DFT results

At the r2SCAN level, the (110) surface of La5Ag3 (space group P4/mmm) (8.0 Å film) shows an average nearest-neighbor distance of 3.190 Å, a slab thickness between the outermost nuclei of 5.908 Å and a shortest interatomic contact of 3.141 Å. At the HSE06 level, AlB2-type chromium diboride shows an electronic density of states near the Fermi level (within about 0.4 eV) of 0.175 states/eV per atom, a spin polarization ratio near the Fermi energy of 14.39 % and a largest atomic spin magnetic moment of 2.470 Bohr magnetons. When it is measured, the ordered moment is 0.5 μB (for Cr, in a cycloidal order, by neutron scattering, on a very thin sample).